DFT results

Task: estimate the PBEsol result for Rb$_{2}$PdAgF$_{6}$ (I4/mmm).
Answer: near-Fermi-level density of states (DOS, window half-width ≈ 0.2 eV) 0.347 states/eV per atom, G$_{Hill}$ 17.93 GPa, Young's modulus (Voigt–Reuss–Hill average) 48.33 GPa, elastic stiffness c11 76.02 GPa, elastic stiffness c12 49.75 GPa and elastic stiffness c13 31.72 GPa

Q: What does PBEsol give for Nb3CN2 (C2/m)?
A: The theoretical band gap is 0.00 eV.

Q: What does PBE0@PBE give for an isolated sheet of CdCl$_{2}$ (R$\bar{3}$m) (5-layer)?
A: The CBM depth below vacuum is 3.68 eV.

Task: estimate the PET-OMAD-S (machine-learned potential) result for the (110) facet of BaMg$_{2}$N$_{2}$ (P2/m) (film 5.4 angstroms in thickness).
Answer: surface energy γ 0.03 J m-2

Task: estimate the PBEsol result for HfTiN$_{2}$ (P4/mmm).
Answer: near-Fermi-level density of states (DOS, window half-width ≈ 0.4 eV) 0.389 states/eV per atom

Task: estimate the PBE+D3(BJ) result for Hf3TiS8 (P-3m1).
Answer: E$_{f}$ -1.61 eV/atom

Task: estimate the PBEsol result for the (100) facet of Zr$_{4}$PtZn (C2/m) (film 16.3 angstroms in thickness).
Answer: mean nearest-neighbour distance 2.837 angstrom, film thickness t from the outermost nuclear positions 14.14 angstrom and minimum nearest-neighbour distance 2.759 angstrom

Q: What does PBE give for TiNbO$_{4}$ (I$\bar{4}$m2)?
A: The unit-cell edge length a is 3.924 angstrom, the cell length c is 9.802 angstrom, the calculated density is 4.505 g/cm^3, the mean nearest-neighbour distance is 2.006 angstrom and the average distance from Nb to its 6 nearest neighbors is 2.011 angstrom.

Q: What does PET-MAD-S 1.6 (machine-learned potential) give for Sn$_{4}$Se$_{7}$S (P1)?
A: The atomic volume is 31.2 Å³/atom.

Q: What does vdW-DF-cx give for Hf$_{2}$TiN$_{3}$ (C2/m) (remark: doubtful: it includes the strain energy of another functional's geometry)?
A: The E$_{f}$ is -2.14 eV/atom.

Q: What does PBE+D3 give for a sheet of BiSb3SeTe5 (Cm) (1 layer)?
A: The CBM depth below vacuum is 4.29 eV.

Task: estimate the r2SCAN result for rhombohedral BiFeO$_{3}$ (R3c).
Answer: maximum atom-resolved spin moment 3.747 μB
Experimentally, it has an ordered moment of 3.75 μB (R3c, for Fe).

Q: What does r2SCAN give for the (110) facet of InGa$_{2}$P$_{3}$ (Cmc2$_{1}$) (film 11.6 angstroms in thickness)?
A: The mean nearest-neighbour distance is 2.368 angstrom, the film thickness t from the outermost nuclear positions is 11.25 angstrom and the minimum nearest-neighbour distance is 2.288 angstrom.

Task: estimate the r2SCAN+D3(BJ) result for beta-quartz SiO$_{2}$ (remark: doubtful).
Answer: harmonic mean of the directional hole effective masses 2.767 m_e

Q: What does LDA give for Va$_{\mathrm{Si}}$[0] (site 4 of 4) in SnGeSi$_{4}$N$_{8}$ (Pm) (28-atom supercell)?
A: The net magnetic moment of the simulation cell (spin only) is 3.999 μB and the maximum atom-resolved spin moment is 0.809 μB.

Task: estimate the HSEsol result for the (100) facet of Mg$_{2}$CdHg$_{2}$S$_{5}$ (I$\bar{4}$m2) (film 8.2 angstroms in thickness) (remark: doubtful: the cells may differ in a second way, such as a distortion that only some of them made, so their differences needn't come from the stated change).
Answer: theoretical band gap 2.40 eV

Q: What does WC give for RbSmTe2 (R-3m)?
A: The magnetic moment is 1.26 Bohr magnetons per atom.

Task: estimate the SevenNet-l3i5 (machine-learned potential) result for Va$_{\mathrm{Mo}}$[0] in NbMo$_{2}$ (P$\bar{3}$m1) (supercell size: 27 atoms, chemical potential limit: Nb-rich).
Answer: defect formation energy 2.50 eV

Task: estimate the LDA result for a sheet of BiSbTe3 (C2/m) (1 layer).
Answer: ionization energy 5.36 eV

Q: What does PBE give for TiWC (P3m1)?
A: The near-Fermi-level density of states (DOS, window half-width ≈ 0.2 eV) is 0.320 states/eV per atom and the mean Fermi velocity ⟨v$_{F}$⟩ is 2.229 10⁵ m/s.

Q: What does PBEsol+SOC give for a thin (100)-oriented layer of Pt$_{2}$GeSi (~7 Å thick ({110} of the parent tetragonal lattice), outermost Ge replaced by Sn)?
A: The near-Fermi-level density of states (DOS, window half-width ≈ 0.2 eV) is 0.355 states/eV per atom.

Task: estimate the PBE+D3(BJ) result for an isolated sheet of VCl$_{3}$ (R$\bar{3}$) (2-layer).
Answer: work function 5.84 eV

Q: What does SevenNet-l3i5 (machine-learned potential) give for the (100) surface of Si3C2Ge (Imm2) (9.4 Å film)?
A: The surface energy γ is 1.04 J m-2.

Q: What does PBE give for the (110) facet of Pt2Mo-type MoNi$_{2}$ (Immm) (film 6.3 angstroms in thickness)?
A: The work function is 4.94 eV.

Q: What does PBEsol give for BN (F-43m)?
A: The atomic volume is 5.9 Å³/atom.
In experiments on BN (F-43m), the volume is 5.91 Å³/atom (diffraction).

Q: What does SCAN give for PbSi$_{5}$C$_{6}$ (P3m1)?
A: The theoretical widest DOS gap near the Fermi level E$_{F}$ is 0.476 eV and the theoretical HOMO-LUMO energy gap ΔE$_{HL}$ is 0.476 eV.

Q: What does PBEsol give for Au$_{2}$HgSiTe$_{4}$ (I$\bar{4}$2m) (remark: doubtful: it includes the strain energy of another functional's geometry)?
A: The E$_{f}$ is 0.02 eV/atom.

Task: estimate the PBE result for an isolated sheet of VReSe$_{3}$S.
Answer: E$_{f}$ -0.64 eV/atom

Q: What does PBE+D3(BJ) give for WMoS4 (P-6m2) (under +3% of biaxial strain in the (0001) plane)?
A: The unit-cell edge length a is 3.245 angstrom and the cell length c is 11.99 angstrom.

Task: estimate the SCAN result for a neutral Ge vacancy (next to 2 Ge and 2 Si) in Ge3Si (Imm2) (32-atom cell, Ge-rich) (remark: doubtful: it includes the strain energy of another functional's geometry).
Answer: defect formation energy 3.08 eV

Q: What does PET-OMat-S+D3(BJ) (machine-learned potential) give for GeHfSn4N8 (Pm)?
A: The atomic volume is 15.9 Å³/atom.

Task: estimate the PBE result for Va$_{\mathrm{C}}$[0] (next to 1 Mo and 3 Si) in HfMoSi$_{2}$C$_{4}$ (P3m1) (32-atom supercell) (remark: doubtful).
Answer: near-Fermi-level density of states (DOS, window half-width ≈ 0.4 eV) 0.236 states/eV per atom